Simulation summary

According to DFT (PBEsol), orthorhombic ordered Sn0.25Si0.75O2 [Pmmm, no. 47] (remark: without LO-TO splitting) has a highest-frequency Γ mode without LO–TO splitting of 938 cm^-1. According to DFT (r2SCAN), SnSe2 [I-42d] has a lowest optical phonon frequency at Γ (imaginary shown as negative) of 43.65 cm^-1, an average ε∞ of 6.267 and a zero-frequency electronic refractive index (directional average) of 2.503. Experiment gives SnSe2 (P-3m1) an electronic permittivity of 10.7 (in the basal plane) and a refractive index of 2.88 (along c). According to DFT (r2SCAN), K2NiF4-type Ba2SnO4 (uniaxially strained by +4.5% along [100]) has an E(ε) − E(0) of 14.54 meV/atom and a uniaxial tensile stress (negative in compression) of 6.194 GPa. According to hybrid DFT (HSE06), tetragonal LaAgMgAl4 [P4/mmm, no. 123] has a B0 of 65 GPa. At the r2SCAN+D3(BJ)-ATM level, rhombohedral CaAl2TiO6 [R3, no. 146] (remark: doubtful) shows a me* of 5.21 m0. At the DFT (r2SCAN) level, tetragonal ordered InP0.8Sb0.2 [I-4m2, no. 119] (-3% (001) biaxial strain, out-of-plane dimension fixed) shows an E(ε) − E(0) of 22.97 meV/atom and an average in-plane stress (tensile positive) of -4.771 GPa. According to Hartree-Fock, monoclinic ordered Ga2Se2.5S0.5 [Cm, no. 8] has a vt (polycrystal) of 2.098 km/s and a Debye temperature derived from elastic moduli of 220.8 K. According to DFT (PBEsol), orthorhombic WMo2 [Fmmm, no. 69] has a density of states within about 0.2 eV of the Fermi energy of 0.590 states/eV per atom, an average vF of 7.264 10⁵ m/s, an arithmetic mean of the Voigt and Reuss shear moduli of 137.7 GPa, an E_Hill of 357.3 GPa, a Poisson's ratio (Hill) of 0.298 and a polycrystalline longitudinal sound velocity of 5.968 km/s. At the r2SCAN+rVV10 level, orthorhombic Ti3CuB4 [Pmmm, no. 47] shows a theoretical bandgap energy of 0.00 eV. According to DFT (PBEsol), rhombohedral Mg4CuAg2 [R-3m, no. 166] has a lowest optical phonon frequency at Γ (imaginary shown as negative) of 62.29 cm^-1, a basal-plane resistivity due to electron-phonon scattering at 300 K of 5.706 uOhm cm, a phonon-limited resistivity along the c axis at 300 K of 9.047 uOhm cm, an electron-phonon coupling parameter of 0.243 and an electron mean free path at 300 K of 20.34 nm. At the DFT (PBEsol) level, monoclinic KTlCu4Nb2S8 [Pm, no. 6] shows a volume of 22.5 Å^3/atom. According to DFT (r2SCAN), trigonal Ga3PAs2 [P3m1, no. 156] (uniaxially strained by +1% along [0001]) has a volume of 22.0 Å^3/atom. According to hybrid DFT (HSE06), orthorhombic ordered In0.2Ga0.8P [Imm2, no. 44] has a theoretical smallest valence-to-conduction band gap at the same k-point of 2.236 eV. According to DFT (LDA), monoclinic CuNiO2 [C2/m, no. 12] has a total magnetic moment per atom of 0.22 μB per atom. At the DFT (PBEsol) level, TaRh2B4 [Immm] (+1.5% uniaxial strain along [001], other dimensions held) shows a density of states within about 0.2 eV of the Fermi energy of 0.223 states/eV per atom, an E(ε) − E(0) of 3.679 meV/atom and a uniaxial tensile stress (negative in compression) of 8.263 GPa. At the r2SCAN+rVV10 level, triclinic CuNb2S5O [P1, no. 1] (uniaxial [010] strain of +4.5%, laterally clamped) shows a theoretical bandgap energy of 0.00 eV. According to DFT (r2SCAN), cubic W2ZnO4 [Fd-3m, no. 227] ((111) in-plane biaxial strain of -2.25%) has a density of states within about 0.4 eV of the Fermi energy of 0.410 states/eV per atom, an E(ε) − E(0) of 2.225 meV/atom and an average in-plane stress (tensile positive) of -1.145 GPa. According to DFT (r2SCAN), L12 ZnPt3 [Pm-3m, no. 221] (constrained to the MnPt3 lattice) has a lowest optical phonon frequency at Γ (imaginary shown as negative) of 104.1 cm^-1. According to r2SCAN+rVV10, orthorhombic ordered Sn0.25Si0.75 [Imm2, no. 44] (uniaxially strained by +1.6% along [001]) has a volume of 23.4 Å^3/atom. According to DFT (r2SCAN), tetragonal Sr2CuInO3S [P4/nmm, no. 129] (+1.6% (001) biaxial strain, out-of-plane dimension fixed) (remark: without LO-TO splitting) has a highest-frequency Γ mode without LO–TO splitting of 605 cm^-1. According to MS1, cubic PdNiSb [F-43m, no. 216] has a theoretical bandgap energy of 0.00 eV. At the TM level, YScIn2N4 [Cmmm] shows a volume of 12.9 Å^3/atom. According to SevenNet-0 (machine-learned potential), tetragonal AgZnVO4 [I-4, no. 82] (+1.6% (100) biaxial strain, out-of-plane dimension fixed) has an E(ε) − E(0) of 2.954 meV/atom and an average in-plane stress (tensile positive) of 1.799 GPa. At the hybrid DFT (HSE06) level, rhombohedral Zn4SSeTe2 [R3m, no. 160] shows a theoretical bandgap energy of 1.34 eV. At the DFT (PBEsol) level, hexagonal Mg3BN3 (remark: without LO-TO splitting) shows a highest-frequency Γ mode without LO–TO splitting of 1811 cm^-1. According to r2SCAN+D3(BJ), CdI2-type SiS2 (+3% (0001) biaxial strain, out-of-plane dimension fixed) has a lowest optical phonon frequency at Γ (imaginary shown as negative) of 236.0 cm^-1. At the TASK level, Ga2CO [P-4m2] shows a me* of 0.22 m0. According to PET-OMat-S (machine-learned potential), ferroelectric LiTaO3 [R3c] (+1.5% uniaxial strain along [0001]) has an E(ε) − E(0) of 1.723 meV/atom and a uniaxial tensile stress (negative in compression) of 3.323 GPa. At the DFT (LDA) level, cubic PtCd2 [Fm-3m, no. 225] shows a volume of 20.5 Å^3/atom. At the WC level, orthorhombic ZnSiAsP [I2_12_12_1, no. 24] shows a volume of 20.4 Å^3/atom. According to DFT (PBEsol), hexagonal PbCdSSe [P6_3mc, no. 186] has a me* of 0.24 m0. At the MACE-MPA-0 (machine-learned potential) level, BeZn2CdTe4 [P-42m] (remark: without LO-TO splitting) shows a highest-frequency Γ mode without LO–TO splitting of 417 cm^-1.